Calculated properties

According to HLE16, C9H5N (space group P-1) ((001) biaxial strain, ε = +1.5%) (remark: doubtful) has an electron effective mass m* of 3.53 m_0. At the PET-MAD-S 1.6 (machine-learned potential) level, the Ba-Au compound BaAu (space group Pnma) shows a cell volume per atom of 33 Å³/atom. In the lab, BaAu (Pnma) shows a volume of 32.83 Å³/atom (diffraction).